## cubic In2V2O7 (indium vanadium oxide) (space group Fd-3m, cubic)
HSE06, on the structure from r2SCAN+U results
high-frequency dielectric constant: 6.10

## CaBi2 (space group Cmcm)
Ziman's formula (on r2SCAN's electron-phonon coupling, with PBEsol's spin-orbit correction) results
phonon-limited TCR at 300 K (r2SCAN, including any SOC correction): 0.338 % per K

## orthorhombic Zn2PN3 (space group Cmc21, orthorhombic), temperature: 300
Boltzmann equation in the hybrid HSE06 results
mean phonon thermal conductivity at 300 K from Boltzmann transport with the HSE06 hybrid functional: 29.36 W/(m K)
lattice thermal conductivity along the least conductive direction at 300 K (BTE, HSE06): 26.46 W/(m K)
κL,max/κL,min at 300 K (HSE06, BTE): 1.23
HSE06-BTE average phonon linewidth normalized by frequency at 300 K: 1.10 %
coherence fraction κC/κL at 300 K (HSE06, BTE): 1.00 %

## tetragonal CrOF3 (space group P41, tetragonal)
r2SCAN+U results
atomic volume: 11.8 A^3/atom

## tetragonal Ti-Ga-Al compound Ti4GaAl5 (space group P4/m, tetragonal), spin-orbit: if heavy
linear response in r2SCAN results
λe-ph: 0.27

## monoclinic BiBO3 (space group P21/c, monoclinic)
Boltzmann equation in r2SCAN results
proportion of κL due to wave-like phonon tunnelling at 300 K (Boltzmann equation, r2SCAN): 17.93 %
highest-to-lowest directional ratio of lattice thermal conductivity κl at 300 K obtained by solving the BTE with r2SCAN force constants: 1.48
lowest directional κL at 300 K (r2SCAN): 1.65 W/(m K)
average relative linewidth ⟨Γ/ω⟩ at 300 K from the r2SCAN phonon Boltzmann equation: 3.39 %
average κL at 300 K (BTE, r2SCAN): 2.06 W/(m K)

## cubic Li-Mg-Ir-Sn compound LiMgIrSn (space group F-43m, cubic)
DFT (r2SCAN) results
bulk modulus K: 112 GPa

## cubic In2Ti2O7 (indium titanium oxide) (space group Fd-3m, cubic)
hybrid DFT (HSE06) results
theoretical minimum direct energy gap: 2.28 eV
crystallographic density Dx: 5.96 g/cm³

## FeB-type HfSi (space group Pnma)
r2SCAN+rVV10 results
bulk modulus K: 162 GPa

## AgMg2GaSe4 (space group Pmn21), temperature: 300
Boltzmann equation in r2SCAN+rVV10 results
average κL at 300 K (BTE, r2SCAN): 1.83 W/(m K)
worst-direction phonon thermal conductivity kph at 300 K (Boltzmann transport, r2SCAN): 1.65 W/(m K)
highest-to-lowest directional ratio of lattice thermal conductivity κl at 300 K obtained by solving the BTE with r2SCAN force constants: 1.20
average relative linewidth ⟨Γ/ω⟩ at 300 K from the r2SCAN phonon Boltzmann equation: 2.04 %
proportion of κL due to wave-like phonon tunnelling at 300 K (Boltzmann equation, r2SCAN): 6.59 %

## monoclinic LaCF (space group C2/m, monoclinic)
HSE06 with spin-orbit coupling results
HSE06 energy gap without minus with spin-orbit interaction: 0.00 eV

## CdZn3S4 (space group P-43m)
hybrid DFT (HSE06) results
theoretical minimum direct energy gap: 2.94 eV
experiment: Cd0.25Zn0.75S (alloy, P63mc): band gap = 3.2 eV (film, optical absorption)

## orthorhombic Sr2Y2O5 (strontium yttrium oxide) (space group Cmce, orthorhombic), (110) face
DFT (r2SCAN) results
remark: perhaps lowered by a distortion
E_surf: 1.13 J m-2

## cubic Hg2Nb2O7 (mercury niobium oxide) (space group Fd-3m, cubic)
DFT (r2SCAN) results
shear modulus: 75 GPa
E: 195 GPa

## cubic ZrOSe (space group P213, cubic)
Boltzmann equation in r2SCAN results
proportion of κL due to wave-like phonon tunnelling at 300 K (Boltzmann equation, r2SCAN): 1.58 %
highest-to-lowest directional ratio of lattice thermal conductivity κl at 300 K obtained by solving the BTE with r2SCAN force constants: 1.00
worst-direction phonon thermal conductivity kph at 300 K (Boltzmann transport, r2SCAN): 8.09 W/(m K)
average relative linewidth ⟨Γ/ω⟩ at 300 K from the r2SCAN phonon Boltzmann equation: 0.65 %
mean phonon thermal conductivity at 300 K calculated with the r2SCAN functional: 8.09 W/(m K)

## orthorhombic Ti3InO (titanium indium oxide) (space group Cmcm, orthorhombic)
linear response in r2SCAN results
λe-ph: 0.33

## gamma''-FeN
DFT-PBEsol results
crystallographic density Dx: 6.38 g/cm³
E_hull (compound itself excluded from the hull): -160 meV per atom
electronic density of states at the Fermi level N(EF): 0.62 per eV per atom

## hexagonal Mn3NiP2 (manganese nickel phosphide) (space group P-62m, hexagonal)
DFT (r2SCAN) results
remark: the magnetic order is undecided
total magnetic moment per atom: 0.76 μB per atom

## hexagonal LuInO3 (lutetium indium oxide) (space group P63cm, hexagonal)
r2SCANh results
static dielectric constant: 12.7

## tetragonal Pd-Pb compound PdPb2 (space group I4/mcm, tetragonal)
r2SCAN+rVV10, from the Fermi surface results
mean free-carrier plasma frequency ωpl: 5.70 eV

## wurtzite-derived Mg2SbN3
Boltzmann equation in the hybrid HSE06 results
coherence fraction κC/κL at 300 K (HSE06, BTE): 0.38 %
κL,max/κL,min at 300 K (HSE06, BTE): 1.27
lattice thermal conductivity along the least conductive direction at 300 K (BTE, HSE06): 38.06 W/(m K)
HSE06-BTE average phonon linewidth normalized by frequency at 300 K: 0.49 %
HSE06 lattice thermal conductivity κ_lat at 300 K, averaged over x, y and z: 41.7 W/(m K)

## monoclinic MgSbF5(001) (space group P21/c, monoclinic)
DFT (r2SCAN) results
E_surf: 0.45 J m-2

## Bi2TiO5 (space group Cmc21)
G0W0 from r2SCAN (with r2SCAN's spin-orbit coupling added) results
theoretical lowest direct G₀W₀ quasiparticle gap including SOC: 4.03 eV
theoretical minimum direct gap minus fundamental gap from G0W0 with spin-orbit coupling: 0.02 eV

## monoclinic Cu2HgSiTeS3(001) (space group Cm, monoclinic)
r2SCAN+rVV10 results
E_surf: 0.45 J m-2